DFT (PBEsol) run on LaPtPO (space group P4/nmm), on the lattice of LaPtAsO finished: average DOS within approximately ±0.2 eV of the Fermi level = 0.332 states/eV per atom
PET-OMat-S (machine-learned potential) run on SrLa3Mg4 (space group P4/mmm) finished: K0 = 29 GPa
PET-OMat-S (machine-learned potential) run on IrCo3Ni (space group Imm2), +2% biaxial strain in the (010) plane, other dimensions held finished: E(ε) − E(0) = 11.29 meV per atom, average in-plane stress (σxx + σyy)/2 (tensile > 0) = 7.623 GPa
rev-vdW-DF2 run on H4MnO2F2 (space group C2/m), with the lattice vectors of H4CuO2F2 finished: largest local magnetic moment (spin contribution) = 4.522 μ_B, median optical excitation energy = 12.53 eV
DFT (PBE) run on Dy3Sc8Ni4 (space group Fm-3m) finished: average volume per atom = 20.9 A^3/atom
HSE06 hybrid DFT run on ZnGaSnBi3 (space group Imm2), with the lattice vectors of ZnGaSnSb3 finished: theoretical energy band gap = 0.00 eV
HSE06 hybrid DFT run on Sr2Cu2SnSe5 (space group C2/m) finished: theoretical energy band gap = 0.00 eV
SevenNet-0 (machine-learned potential) run on ScCr4C4 (space group I4/m) finished: min. optical phonon freq. at Γ (imag. as negative) = 146.4 cm-1
DFT-LDA run on TiPt2S2Se4 (space group P3m1), P = 0.5 GPa finished: average DOS within approximately ±0.2 eV of the Fermi level = 0.287 states/eV per atom
DFT (PBEsol) run on CrAs2 (space group Pnn2) finished: heat of formation = -0.14 eV per atom
rVV10 run on CdSnO2 (space group Pmm2) finished: conduction-band effective mass = 0.20 mₑ
r2SCAN meta-GGA run on K4IrS4 (space group C2/m) (remark: not the ground state) finished: heat of formation = -0.94 eV per atom
HSE06 hybrid DFT run on BaCuGa2 (space group Cmcm) finished: average volume per atom = 23.3 A^3/atom
PET-OMat-S (machine-learned potential) run on NiPdAu7 (space group P-31m) (remark: without LO-TO splitting) finished: highest optical phonon frequency at Γ = 187 cm-1
r2SCAN meta-GGA run on Zr4GaSiC2 (space group P-6m2), +1.2% (10-10) biaxial strain finished: average volume per atom = 16.9 A^3/atom
r2SCAN meta-GGA run on Cs2LiFeCl6 (space group Fm-3m) (remark: not the ground state) finished: average volume per atom = 26.0 A^3/atom
MVS run on CrIr3 (space group P63/mmc) finished: theoretical energy band gap = 0.00 eV
PET-OMAD-S (machine-learned potential) run on BeSnGe2P4 (space group I-4) (remark: without LO-TO splitting) finished: highest optical phonon frequency at Γ = 545 cm-1
MACE-MPA-0 (machine-learned potential) run on LaTaN2O (space group P21/c) finished: modulus of rigidity (Hill average) = 99.41 GPa, modulus of elasticity (Hill average) = 253.4 GPa, Poisson's ratio (Voigt–Reuss–Hill average) = 0.275, polycrystalline longitudinal sound velocity = 5.978 km s⁻¹, transverse sound velocity vt of the polycrystalline aggregate = 3.331 km s⁻¹, Debye temperature ΘD from the average sound velocity = 463.9 K
DFT-LDA run on Ru2B3 (space group P63/mmc), at 10 GPa finished: average DOS within approximately ±0.2 eV of the Fermi level = 0.196 states/eV per atom
PET-OMAD-S+D3(BJ) (machine-learned potential) run on Hg6ZnCd5Se4Te8 (space group Fmm2), +2.4% shear strain between [100] and [010] finished: E(ε) − E(0) = 0.385 meV per atom, τ_shear = 0.167 GPa
r²SCAN+D4 run on Yb4Sb2O (space group I4/mmm), on the lattice of Yb4As2O (remark: 4f levels left out) finished: theoretical energy band gap = 0.52 eV
DFT (PBEsol) run on AuPTe (space group Cm), [010] axis strained uniaxially by -2.4% finished: E(ε) − E(0) = 4.674 meV per atom, uniaxial stress σ (positive in tension) = -2.878 GPa
r2SCAN meta-GGA run on FeB4 (space group Pnnm), -3% (001) biaxial strain finished: unit cell dimension a = 4.379 Å, lattice parameter b = 5.096 Å, c = 3.056 Å, D_calc = 4.825 g/cc, average distance from each atom to its closest neighbor = 1.715 Å, minimum first-shell distance around B = 1.657 Å [observed: FeB4 (Pnnm): a = 4.579, b = 5.298, c = 2.999 Å (diffraction, on the paper's own axes)]
rVV10 run on W4Cr9 (space group R-3m) finished: theoretical energy band gap = 0.00 eV
OFR2 run on NiPd3InSn (space group P3m1) finished: heat of formation = -0.36 eV per atom
vdW-DF2 run on InGe (space group F-43m) finished: average volume per atom = 34.6 A^3/atom
MACE-MPA-0 (machine-learned potential) run on Ag5Zn2 (space group I4/mmm) (remark: without LO-TO splitting) finished: highest optical phonon frequency at Γ = 142 cm-1
MACE-MPA-0 (machine-learned potential) run on ScAgSi (space group P-62m) (remark: without LO-TO splitting) finished: highest optical phonon frequency at Γ = 299 cm-1
HSE06 hybrid DFT run on ZrVNbSb (space group I4/mmm) finished: heat of formation = -0.22 eV per atom
r²SCAN+rVV10 run on CSe2 (space group P42/mnm), P = 1.5 GPa finished: volume change = -13.89 %
OFR2 run on ordered YAl0.25In0.75O3 (space group P-1) finished: theoretical smallest direct gap = 3.251 eV